r2SCAN+D3(BJ) run on SnPt4S10 (C2/m), neutral S vacancy (site 1 of 5), 30-atom cell finished: calculated largest gap near E_F = 0.364 eV, calculated E_LUMO − E_HOMO = 0.364 eV
RS-DDH run on wurtz-stannite AgCd2GaS4, Cu_Cd, 1 in 8 finished: calculated largest gap near E_F = 1.314 eV, calculated E_LUMO − E_HOMO = 0.853 eV, net spin magnetisation per cell = 1 μB, largest local magnetic moment (spin contribution) = 0.462 μB [experiment: undoped AgCd2GaS4 (Pmn21): band gap 2.28 eV (single crystal, 297 K, optical absorption edge)]
hybrid DFT (HSE06) run on magnesium tetraboride (Pnma) finished: calculated largest gap near E_F = 0.708 eV, calculated E_LUMO − E_HOMO = 0.708 eV
hybrid DFT (HSE06) run on Ca3SiO (Imma), H_O, 1 in 6 finished: calculated largest gap near E_F = 0.733 eV, calculated E_LUMO − E_HOMO = 0.000 eV [experiment: undoped Ca3SiO (Imma): band gap 0.87 eV (powder, diffuse reflectance)]
r2SCAN+D3(BJ)-ATM run on InAlTe3 (Cc), Zn substituting for Al, 1 in 6 finished: calculated largest gap near E_F = 1.152 eV, calculated E_LUMO − E_HOMO = 0.000 eV
DFT (r2SCAN) run on Cs2Ag2ZrS3Se (P1), Cl_S (site 1 of 3), 1 in 12 finished: calculated largest gap near E_F = 1.529 eV, calculated E_LUMO − E_HOMO = 0.616 eV
r2SCAN0 run on cinnabar (mercury(II) sulfide) (P3_221) finished: calculated largest gap near E_F = 3.069 eV, calculated E_LUMO − E_HOMO = 3.069 eV [experiment: band gap 2.1 eV (red form)]
r2SCAN0 run on MgCoF5 (C2/c), V_Co⁰, 28-atom cell (remark: not the ground state; doubtful) finished: calculated largest gap near E_F = 1.001 eV
hybrid DFT (HSE06) run on spinel zinc gallium oxide, Ni_Zn, 1 in 4 (remark: doubtful) finished: calculated largest gap near E_F = 3.188 eV
DFT (LDA) run on Al4P3As (Pmm2), V_As⁰, 32-atom cell finished: calculated largest gap near E_F = 0.592 eV, calculated E_LUMO − E_HOMO = 0.000 eV
hybrid DFT (HSE06) run on pyrite-type tin(IV) oxide (Pa-3) finished: calculated largest gap near E_F = 2.568 eV, calculated E_LUMO − E_HOMO = 2.568 eV [experiment: SnO2 (phase not stated): band gap 3.5 eV (approximate value, undoped n-type)]
hybrid DFT (HSE06) run on Fr2AsCl5 (I4mm) finished: calculated largest gap near E_F = 4.209 eV, calculated E_LUMO − E_HOMO = 4.209 eV